Computed values

When Ga3SiCN3 (Pm) is calculated with PET-OMat-S (machine-learned potential), the Voigt–Reuss–Hill shear modulus is 127.3 GPa, the Young's modulus (Voigt–Reuss–Hill average) is 307.4 GPa, the Voigt-Reuss-Hill Poisson ratio ν$_{VRH}$ is 0.207, the Vickers hardness (empirical model) is 19.22 GPa, the polycrystalline longitudinal elastic wave velocity v$_l$ is 8.043 km s⁻¹ and the isotropic aggregate V$_S$ is 4.888 km s⁻¹. We ran PET-MAD-S 1.6 (machine-learned potential) on V$_2$MoSi (Ama2, orthorhombic) and found that its Voigt–Reuss–Hill shear modulus is 123.2 GPa, its Young's modulus (Voigt–Reuss–Hill average) is 310.9 GPa, its Voigt-Reuss-Hill Poisson ratio ν$_{VRH}$ is 0.262, its polycrystalline longitudinal elastic wave velocity v$_l$ is 7.371 km s⁻¹, its isotropic aggregate V$_S$ is 4.189 km s⁻¹ and its elastic-constant Debye temperature T$_D$ is 584.4 K. We ran PET-MAD-S 1.6 (machine-learned potential) on Ta$_2$Ir$_2$AlSb (I$\bar{4}$2d, tetragonal) and found that its Voigt–Reuss–Hill shear modulus is 73.88 GPa, its Young's modulus (Voigt–Reuss–Hill average) is 194.1 GPa, its elastic stiffness coefficient c$_{11}$ is 259.0 GPa, its elastic stiffness coefficient c$_{12}$ is 133.5 GPa, its elastic stiffness coefficient c$_{13}$ is 128.2 GPa and its elastic stiffness coefficient c$_{33}$ is 263.2 GPa. We ran MACE-MPA-0 (machine-learned potential) on HfZrSn (P4/nmm, tetragonal) and found that its Voigt–Reuss–Hill shear modulus is 33.90 GPa, its Young's modulus (Voigt–Reuss–Hill average) is 91.65 GPa, its elastic stiffness coefficient c$_{11}$ is 118.7 GPa, its elastic stiffness coefficient c$_{12}$ is 101.4 GPa, its elastic stiffness coefficient c$_{13}$ is 79.69 GPa and its elastic stiffness coefficient c$_{33}$ is 171.7 GPa. We ran SevenNet-0 (machine-learned potential) on Au$_5$Cu$_4$ (I4/mmm, tetragonal) and found that its Voigt–Reuss–Hill shear modulus is 19.59 GPa, its Young's modulus (Voigt–Reuss–Hill average) is 56.16 GPa, its elastic stiffness coefficient c$_{11}$ is 159.1 GPa, its elastic stiffness coefficient c$_{12}$ is 130.3 GPa, its elastic stiffness coefficient c$_{13}$ is 134.5 GPa and its elastic stiffness coefficient c$_{33}$ is 150.9 GPa. When ordered YOBr$_{0.5}$I$_{0.5}$ (P4mm, tetragonal) is calculated with LDA, the Voigt–Reuss–Hill shear modulus is 28.28 GPa, the Young's modulus (Voigt–Reuss–Hill average) is 68.81 GPa, the elastic stiffness coefficient c$_{11}$ is 152.8 GPa, the elastic stiffness coefficient c$_{12}$ is 35.35 GPa and the elastic stiffness coefficient c$_{13}$ is 17.82 GPa. We ran PBEsol on RbK₂TeH (P4/mmm) and found that its Voigt–Reuss–Hill shear modulus is 11.80 GPa, its Young's modulus (Voigt–Reuss–Hill average) is 28.43 GPa, its elastic stiffness coefficient c$_{11}$ is 34.09 GPa and its elastic stiffness coefficient c$_{12}$ is 9.65 GPa. When Pb$_4$CdSeS$_2$Te$_2$ (C2/m, monoclinic) is calculated with SevenNet-0 (machine-learned potential), the Voigt–Reuss–Hill shear modulus is 14.58 GPa, the Young's modulus (Voigt–Reuss–Hill average) is 39.16 GPa, the highest Γ-point phonon frequency of the simulation cell is 201.1 cm^-1, the energy relative to the composition-weighted average of Pb$_4$CdSe$_3$Te$_2$ and Pb$_4$CdS$_3$Te$_2$ in their R$\bar{3}$m forms is 0.317 meV per atom, the Voigt-Reuss-Hill Poisson ratio ν$_{VRH}$ is 0.343 and the polycrystalline longitudinal elastic wave velocity v$_l$ is 2.837 km s⁻¹. We ran revPBE0 on Cs$_2$MgCl$_4$ (I4/mmm, tetragonal) and found that its Voigt–Reuss–Hill shear modulus is 7.99 GPa, its Young's modulus (Voigt–Reuss–Hill average) is 20.25 GPa, its elastic stiffness coefficient c$_{11}$ is 28.74 GPa, its elastic stiffness coefficient c$_{12}$ is 8.98 GPa, its elastic stiffness coefficient c$_{13}$ is 7.93 GPa and its elastic stiffness coefficient c$_{33}$ is 23.86 GPa. When Zr$_2$Ti$_2$C$_3$N (R$\bar{3}$m, rhombohedral) is calculated with PET-OMAD-S (machine-learned potential), the Voigt–Reuss–Hill shear modulus is 167.7 GPa, the Young's modulus (Voigt–Reuss–Hill average) is 405.3 GPa, the elastic stiffness coefficient c$_{11}$ is 454.2 GPa, the elastic stiffness coefficient c$_{12}$ is 120.1 GPa, the elastic stiffness coefficient c$_{13}$ is 127.4 GPa and the elastic stiffness coefficient c$_{33}$ is 425.1 GPa. We ran r2SCAN on SbAsN$_2$O$_2$ (P1, triclinic) and found that its Voigt–Reuss–Hill shear modulus is 16.99 GPa, its Young's modulus (Voigt–Reuss–Hill average) is 43.34 GPa, its energy relative to the composition-weighted average of SbNO and AsNO in their Cc forms is -9.860 meV per atom, its Voigt-Reuss-Hill Poisson ratio ν$_{VRH}$ is 0.276, its polycrystalline longitudinal elastic wave velocity v$_l$ is 3.658 km s⁻¹ and its isotropic aggregate V$_S$ is 2.036 km s⁻¹. As measured, Zr3N4 (Pnma) has a Young's modulus of 171.5 GPa (film, mean of five paired hardness and modulus readings). When c-Zr$_3$N$_4$ is calculated with PBEsol, the Voigt–Reuss–Hill shear modulus is 142.1 GPa, the Young's modulus (Voigt–Reuss–Hill average) is 357.3 GPa, the elastic stiffness coefficient c$_{11}$ is 436.4 GPa, the elastic stiffness coefficient c$_{12}$ is 150.1 GPa, the elastic stiffness coefficient c$_{44}$ is 141.3 GPa and the Voigt-Reuss-Hill Poisson ratio ν$_{VRH}$ is 0.258.